Simulation summary

We ran GAM on PdIr6Sn4 [P3m1] (on the lattice of PdNi6Sn4) and found that its mean density of states in a window of roughly ±0.4 eV centred on EF is 0.573 states/eV per atom.
We ran PBEsol+SOC on trigonal Al2Co8TiW [P3m1] and found that its mean density of states in a window of roughly ±0.4 eV centred on EF is 1.276 states/eV per atom, its largest single-site spin moment (m_max) is 0.745 Bohr magnetons and its maximum absolute m_orb over all atomic sites is 0.038 Bohr magnetons.
When Hf2Ta7C6 [P1] is calculated with OFR2, the mean density of states in a window of roughly ±0.4 eV centred on EF is 0.279 states/eV per atom.
We ran r2SCAN+rVV10 on Ni5In2 [Cccm] and found that its mean density of states in a window of roughly ±0.4 eV centred on EF is 0.927 states/eV per atom.
When orthorhombic CoGeMn [Pnma] (+1.12% shear strain between [100] and [001]) is calculated with SOGGA, the mean density of states in a window of roughly ±0.4 eV centred on EF is 0.629 states/eV per atom, the near-EF spin polarization is -30.21 % and the largest single-site spin moment (m_max) is 3.029 Bohr magnetons. Experimentally, unstrained CoGeMn (Pnma) has an ordered moment of 3.54 μB (for Mn, 1.2 K, neutron powder diffraction).
We ran DFT (PBEsol) on monoclinic HfN4VZr2 [Cm] (+1.5% uniaxial strain along [100]) and found that its mean density of states in a window of roughly ±0.4 eV centred on EF is 0.414 states/eV per atom, its largest single-site spin moment (m_max) is 0.946 Bohr magnetons, its total energy per atom referenced to zero strain is 2.743 meV/atom and its uniaxial stress σ (positive in tension) is 5.450 GPa.
We ran WC on LaLuP2 [R-3m] and found that its mean density of states in a window of roughly ±0.4 eV centred on EF is 0.149 states/eV per atom.
When Ni9ZnSb2 [P4/mmm] is calculated with HSE06 hybrid DFT, the mean density of states in a window of roughly ±0.4 eV centred on EF is 0.264 states/eV per atom, the near-EF spin polarization is -5.94 % and the largest single-site spin moment (m_max) is 0.862 Bohr magnetons.
When orthorhombic AsS [Cmc21] (at 4.5 GPa) is calculated with r2SCAN+D3(BJ), the mean density of states in a window of roughly ±0.4 eV centred on EF is 0.324 states/eV per atom.
We ran DFT-LDA on TiFeIrZn [F-43m] (spins up-up-down-down) and found that its mean density of states in a window of roughly ±0.4 eV centred on EF is 1.142 states/eV per atom, its largest single-site spin moment (m_max) is 0.000 Bohr magnetons and its energy difference E − E(ferromagnetic start) is 27.02 meV per Fe atom.
When tetragonal Ba2Nb5O9 [P4/mmm] (+2.25% biaxial strain in the (100) plane) is calculated with BLYP, the mean density of states in a window of roughly ±0.4 eV centred on EF is 0.218 states/eV per atom.
When monoclinic AgBa2Fe2N3 [Cc] is calculated with DFT-LDA, the mean density of states in a window of roughly ±0.4 eV centred on EF is 0.437 states/eV per atom and the largest single-site spin moment (m_max) is 2.381 Bohr magnetons.